Computed values

Task: estimate the MACE-MPA-0 (machine-learned potential) result for Zn₂CdMg₃O₆ (space group Cm).
Answer: heat of formation -2.09 eV atom⁻¹

Task: estimate the PBEsol result for zinc-blende AlAs (space group F-43m) (remark: without LO-TO splitting).
Answer: highest optical phonon frequency at Γ 354 1/cm
Experimentally, it has a highest zone-centre phonon of 363 cm⁻¹ (zinc blende, Raman).

Q: What does PBEsol give for Zn₂SSe (space group P3m1)?
A: The cell volume per atom is 20.8 Å³ per atom.

Q: What does LDA give for VTaS₅ (space group Pm)?
A: The cell volume per atom is 19.4 Å³ per atom.